hexagonal ScTaB4 (scandium tantalum boride) [P6/mmm, No. 191] by rev-vdW-DF2 → volume 9 Å³ per atom
cubic MgScIrRh intermetallic [F-43m, No. 216] by HSE → bulk modulus 155 GPa
TaGaSeCl4 [C2], -1% uniaxial strain along [100] by rVV10 → volume 27 Å³ per atom
AlTaO4 [C2/m], on the lattice of GaTaO4 by GGA-PBEsol (remark: without LO-TO splitting) → highest zone-center phonon frequency 874 cm⁻¹
monoclinic AgAu2Al intermetallic [Cm, No. 8] by r2SCAN+SOC → density of states within about 0.2 eV of the Fermi level 0.222 states/eV per atom, mean Fermi velocity 9.743 10⁵ m/s
cubic ScTiCo4 intermetallic [F-43m, No. 216] by GGA-PBEsol (remark: without LO-TO splitting) → highest zone-center phonon frequency 362 cm⁻¹
triclinic Cu2InBTe2Se2 [P1, No. 1] by HSE → calculated band gap 1.6 eV
hexagonal InCu intermetallic [P6_3/mmc, No. 194], at 5 GPa by HSE (remark: without LO-TO splitting) → highest zone-center phonon frequency 263 cm⁻¹
AgSbSn [I4mm] by r2SCAN+SOC → density of states within about 0.2 eV of the Fermi level 0.456 states/eV per atom
orthorhombic Al2ZrO5 (aluminum zirconium oxide) [Cmcm, No. 63], +0.5% biaxial strain in the (001) plane by MACE-MPA-0 (machine-learned potential) → volume 12 Å³ per atom
K2Mg2Si2O7 [P-31m], at 3 GPa by r²SCAN (remark: without LO-TO splitting) → highest zone-center phonon frequency 956 cm⁻¹
tetragonal CsRbS (cesium rubidium sulfide) [P4_2/mmc, No. 131] by evGW0@r2SCAN → calculated band gap 3.5 eV
tetragonal MgAs2 (magnesium arsenide) [I4_122, No. 98] by PET-OMat-S (machine-learned potential) → mean lattice thermal conductivity at 300 K 4.232 W/(m K), lattice thermal conductivity across the c axis at 300 K 3.389 W/(m K), lattice thermal conductivity along the c axis at 300 K 5.917 W/(m K), mean lattice thermal conductivity at 300 K with a single isotope of each element 4.260 W/(m K)
MgSnO3 [P21/m] by HSE → volume 13 Å³ per atom
orthorhombic Mo4C3Si [Pmm2, No. 25] by GGA-PBEsol → electron-phonon coupling constant λ 0.367, electrons' mean free path at 300 K 6.810 nm
In2Al2P3As [P3m1], on the lattice of Ga2Al2P3As by r²SCAN → lowest optical phonon at the zone centre (negative if imaginary) 35.74 cm⁻¹, mean electronic relative permittivity 8.336, long-wavelength refractive index (mean over directions) 2.887
orthorhombic Hf2N2S [Immm, No. 71] by WC (remark: doubtful: it includes the strain energy of another functional's geometry) → formation energy -1.8 eV per atom
hexagonal Mo3N (molybdenum nitride) [P6_322, No. 182] by r²SCAN → formation energy -0.2 eV per atom
trigonal CaSn2Te3 (calcium tin telluride) [P-3m1, No. 164] by PET-MAD-S 1.6 (machine-learned potential) → elastic constant C44 36.51 GPa, Poisson's ratio (Hill average) 0.252, longitudinal speed of sound in a polycrystal 3.533 km/s, transverse speed of sound in a polycrystal 2.034 km/s, elastic Debye temperature 210.3 K
CuBO2 [C2/m] by HSE12s → volume 11 Å³ per atom
tetragonal TiCuAl2 intermetallic [P4/mmm, No. 123] by DFT-LDA → density of states within about 0.2 eV of the Fermi level 0.449 states/eV per atom, mean Fermi velocity 4.643 10⁵ m/s
orthorhombic KRb3Pd2H4 (potassium rubidium palladium hydride) [Amm2, No. 38], -0.8% uniaxial strain along [010] by HSE → lowest optical phonon at the zone centre (negative if imaginary) 42.81 cm⁻¹
monoclinic Fe2As2O7 [C2/m, No. 12] by rMS-RPBEl (remark: doubtful: it includes the strain energy of another functional's geometry) → formation energy -1.0 eV per atom
orthorhombic Ti3Pt2PdGa2Al [Amm2, No. 38] by DFT-LDA (remark: doubtful: it includes the strain energy of another functional's geometry) → formation energy -0.8 eV per atom
rhombohedral As2SSe2 [R-3m, No. 166], -3% biaxial strain in the (0001) plane by B1WC → calculated smallest direct gap 1.222 eV
monoclinic In2BiSbSe4Te2 [Cm, No. 8] by HSE06+D3(BJ) → formation energy -0.4 eV per atom
L12 PtNi3 [Pm-3m] by HSEsol (remark: doubtful: the run may have ended in a false, metastable or unconverged electronic or spin state; without LO-TO splitting) → highest zone-center phonon frequency 255 cm⁻¹
HfNi2Si2 [I4/mmm] by PBEsol+DMFT → largest lasting moment of a d shell in the paramagnet 0.038 μB, largest instantaneous moment of a d shell 0.963 μB, mass enhancement of the quasiparticles 1.133
orthorhombic ZnGeN2 by r²SCAN → volume 11 Å³ per atom [experimental value: volume 11.40 Å³/atom (diffraction)]
Pd2Tl3 [P-3m1] by vdW-DF (remark: without LO-TO splitting) → highest zone-center phonon frequency 118 cm⁻¹
hexagonal Zr3PtCu2Al3 intermetallic [P-62m, No. 189] by HSE → formation energy -0.7 eV per atom
hexagonal VTe2 (vanadium telluride) [P-6m2, No. 187], -1% biaxial strain in the (0001) plane by PBEsol+DMFT → largest lasting moment of a d shell in the paramagnet 0.783 μB, largest instantaneous moment of a d shell 2.005 μB, mass enhancement of the quasiparticles 1.815